Calculated properties

1. Sc4Cu2AuGa in R-3m: r²SCAN elastic shear modulus 43.5 GPa, elastic modulus 114 GPa, Poisson ratio (ν) 0.31, D_calc 6.60 g/cc, K 99.0 GPa, Ranganathan–Ostoja-Starzewski anisotropy index 1.1
2. Zr5SbAs2 in I4/mcm: r²SCAN elastic shear modulus 79.7 GPa, elastic modulus 199 GPa, Poisson ratio (ν) 0.25, D_calc 7.40 g/cc, K 132 GPa, Ranganathan–Ostoja-Starzewski anisotropy index 0.02
3. Y3Mg3RhIrCu in P-6: r²SCAN elastic shear modulus 31.5 GPa, elastic modulus 83.6 GPa, Poisson ratio (ν) 0.33, D_calc 6.23 g/cc, K 81.7 GPa, Ranganathan–Ostoja-Starzewski anisotropy index 0.25
4. NaFeNbSe3 in P2_1/m: r²SCAN elastic shear modulus 24.2 GPa, elastic modulus 61.0 GPa, Poisson ratio (ν) 0.26, D_calc 5.38 g/cc, K 39.0 GPa, Ranganathan–Ostoja-Starzewski anisotropy index 2.5
5. K3Zn2F7 in I4/mmm: r²SCAN elastic shear modulus 28.2 GPa, elastic modulus 73.6 GPa, Poisson ratio (ν) 0.30, D_calc 3.66 g/cc, K 62.9 GPa, Ranganathan–Ostoja-Starzewski anisotropy index 0.27
6. Ca2Pd3CuAs4 in P-4m2: r²SCAN elastic shear modulus 22.4 GPa, elastic modulus 62.3 GPa, Poisson ratio (ν) 0.39, D_calc 6.73 g/cc, K 95.9 GPa, Ranganathan–Ostoja-Starzewski anisotropy index 0.18
7. C12H13N3O4 in Cc: r2SCAN+rVV10 elastic shear modulus 5.2 GPa, elastic modulus 14.0 GPa, Poisson ratio (ν) 0.35, D_calc 1.48 g/cc, K 13.2 GPa, Ranganathan–Ostoja-Starzewski anisotropy index 6.0
8. K2Mn2O3 in P2_1/c: r2SCAN+U elastic shear modulus 24.7 GPa, elastic modulus 66.1 GPa, Poisson ratio (ν) 0.34, D_calc 3.51 g/cc, K 66.3 GPa, Ranganathan–Ostoja-Starzewski anisotropy index 1.4
9. Na2UO4 in Cmmm: r²SCAN elastic shear modulus 27.9 GPa, elastic modulus 69.2 GPa, Poisson ratio (ν) 0.24, D_calc 5.11 g/cc, K 33.6 GPa, Ranganathan–Ostoja-Starzewski anisotropy index 3.5 [experimental value: density = 5.71 g/cm³ (orthorhombic)]
10. Sr3Al2SnO9 in P-3m1: r²SCAN elastic shear modulus 80.9 GPa, elastic modulus 208 GPa, Poisson ratio (ν) 0.29, D_calc 5.45 g/cc, K 164 GPa, Ranganathan–Ostoja-Starzewski anisotropy index 0.03
11. CsTmS2 in R-3m: r2SCAN+rVV10 elastic shear modulus 30.9 GPa, elastic modulus 76.9 GPa, Poisson ratio (ν) 0.24, D_calc 5.49 g/cc, K 50.1 GPa, Ranganathan–Ostoja-Starzewski anisotropy index 0.62
12. TlNO2 in P3_121: r²SCAN elastic shear modulus 10.0 GPa, elastic modulus 26.7 GPa, Poisson ratio (ν) 0.33, D_calc 6.34 g/cc, K 26.5 GPa, Ranganathan–Ostoja-Starzewski anisotropy index 0.07 [experimental value: TlNO2 (CsCl type, Pm-3m): density = 5.7 g/cm³ (single crystal, displacement in xylene)]
13. C14 Laves phase TiCr2: r²SCAN elastic shear modulus 74.0 GPa, elastic modulus 199 GPa, Poisson ratio (ν) 0.34, D_calc 6.35 g/cc, K 212 GPa, Ranganathan–Ostoja-Starzewski anisotropy index 0.22 [experimental value: bulk modulus = 159 GPa (C14)]
14. Nb2O5 in P1: r²SCAN elastic shear modulus 65.9 GPa, elastic modulus 174 GPa, Poisson ratio (ν) 0.32, D_calc 4.46 g/cc, K 157 GPa, Ranganathan–Ostoja-Starzewski anisotropy index 1.0 [experimental value: Nb2O5 (P2/m): shear modulus = 58.5 GPa (polycrystal, 295 K, sonic resonance), Poisson's ratio = 0.32 (polycrystal, 295 K, sonic resonance); Nb2O5 (monoclinic): density = 4.6 g/cm³; Nb2O5 (phase not stated): Young's modulus = 150 GPa (ceramic, 293 K, hot pressed, approximate)]
15. Ta2VB6 in P6/mmm: r²SCAN elastic shear modulus 221 GPa, elastic modulus 526 GPa, Poisson ratio (ν) 0.19, D_calc 10.1 g/cc, K 280 GPa, Ranganathan–Ostoja-Starzewski anisotropy index 0.32
16. GdPd3 in Pm-3m: r²SCAN elastic shear modulus 56.9 GPa, elastic modulus 150 GPa, Poisson ratio (ν) 0.32, D_calc 11.4 g/cc, K 135 GPa, Ranganathan–Ostoja-Starzewski anisotropy index 0.22
17. SrV(PO4)2 in C2/m: r2SCAN+U elastic shear modulus 52.6 GPa, elastic modulus 128 GPa, Poisson ratio (ν) 0.22, D_calc 3.59 g/cc, K 67.7 GPa, Ranganathan–Ostoja-Starzewski anisotropy index 0.72
18. Cu2MnSb in P4/mmm: r²SCAN elastic shear modulus 38.9 GPa, elastic modulus 103 GPa, Poisson ratio (ν) 0.32, D_calc 8.31 g/cc, K 97.6 GPa, Ranganathan–Ostoja-Starzewski anisotropy index 0.02
19. Zn3BeS4 in R3m: r²SCAN elastic shear modulus 39.6 GPa, elastic modulus 102 GPa, Poisson ratio (ν) 0.29, D_calc 3.78 g/cc, K 82.0 GPa, Ranganathan–Ostoja-Starzewski anisotropy index 0.69
20. Mg3Ta2O8 in C2/c: r²SCAN elastic shear modulus 47.1 GPa, elastic modulus 124 GPa, Poisson ratio (ν) 0.31, D_calc 5.84 g/cc, K 107 GPa, Ranganathan–Ostoja-Starzewski anisotropy index 0.96
21. MgSeO3 in Pnma: r²SCAN elastic shear modulus 61.9 GPa, elastic modulus 152 GPa, Poisson ratio (ν) 0.23, D_calc 4.42 g/cc, K 93.1 GPa, Ranganathan–Ostoja-Starzewski anisotropy index 0.22
22. Pd4B in C2/c: r²SCAN elastic shear modulus 38.3 GPa, elastic modulus 107 GPa, Poisson ratio (ν) 0.40, D_calc 10.7 g/cc, K 169 GPa, Ranganathan–Ostoja-Starzewski anisotropy index 0.11
23. CaPt2GaSi in P4/nmm: r²SCAN elastic shear modulus 18.5 GPa, elastic modulus 52.8 GPa, Poisson ratio (ν) 0.43, D_calc 9.75 g/cc, K 123 GPa, Ranganathan–Ostoja-Starzewski anisotropy index 17
24. Co2As in P-62m: r²SCAN elastic shear modulus 62.5 GPa, elastic modulus 167 GPa, Poisson ratio (ν) 0.33, D_calc 8.81 g/cc, K 165 GPa, Ranganathan–Ostoja-Starzewski anisotropy index 0.10 [experimental value: Co2As (phase not stated): density = 8.28 g/cm³]
25. CeHf3O8 in P-1: r²SCAN elastic shear modulus 67.7 GPa, elastic modulus 173 GPa, Poisson ratio (ν) 0.28, D_calc 9.10 g/cc, K 108 GPa, Ranganathan–Ostoja-Starzewski anisotropy index 2.4
26. Mg2MnNbO6 in P1: r2SCAN+U elastic shear modulus 87.3 GPa, elastic modulus 223 GPa, Poisson ratio (ν) 0.28, D_calc 4.58 g/cc, K 163 GPa, Ranganathan–Ostoja-Starzewski anisotropy index 0.22
27. Zn3Al in C2/m: r²SCAN elastic shear modulus 20.4 GPa, elastic modulus 56.7 GPa, Poisson ratio (ν) 0.39, D_calc 6.22 g/cc, K 82.3 GPa, Ranganathan–Ostoja-Starzewski anisotropy index 5.8
28. TiFe4Ga3 in Pmmm: r²SCAN elastic shear modulus 54.3 GPa, elastic modulus 143 GPa, Poisson ratio (ν) 0.31, D_calc 7.48 g/cc, K 128 GPa, Ranganathan–Ostoja-Starzewski anisotropy index 3.1
29. Y3BiTe2 in Immm: r2SCAN+rVV10 elastic shear modulus 32.6 GPa, elastic modulus 83.8 GPa, Poisson ratio (ν) 0.29, D_calc 6.82 g/cc, K 65.4 GPa, Ranganathan–Ostoja-Starzewski anisotropy index 2.9
30. AlTa3(PO4)6 in R3: r²SCAN elastic shear modulus 49.0 GPa, elastic modulus 125 GPa, Poisson ratio (ν) 0.27, D_calc 4.03 g/cc, K 81.2 GPa, Ranganathan–Ostoja-Starzewski anisotropy index 1.9
31. CoMnS4 in P2_1/c: r²SCAN elastic shear modulus 82.9 GPa, elastic modulus 197 GPa, Poisson ratio (ν) 0.19, D_calc 4.69 g/cc, K 105 GPa, Ranganathan–Ostoja-Starzewski anisotropy index 0.13
32. PuOF in P4/nmm: r²SCAN elastic shear modulus 50.6 GPa, elastic modulus 133 GPa, Poisson ratio (ν) 0.32, D_calc 10.2 g/cc, K 122 GPa, Ranganathan–Ostoja-Starzewski anisotropy index 0.57 [experimental value: PuOF (fcc, Fm-3m): density = 9.76 g/cm³]